First-principles data

| Formula | Space group | Case | Theory | Result | measured |
|---|---|---|---|---|---|
| clinocervantite (SbO2) | - | - | HSE06 | calculated bandgap 3.46 eV | SbO2 (Pna21): band gap 3.26 eV (powder, UV-vis absorption at room temperature) |
| CuSn4 | #68 | (0 1 0) surface plane, 6.0 Å thick layer | PET-OMAD-S (machine-learned potential) | specific surface energy 0.31 J m-2 | - |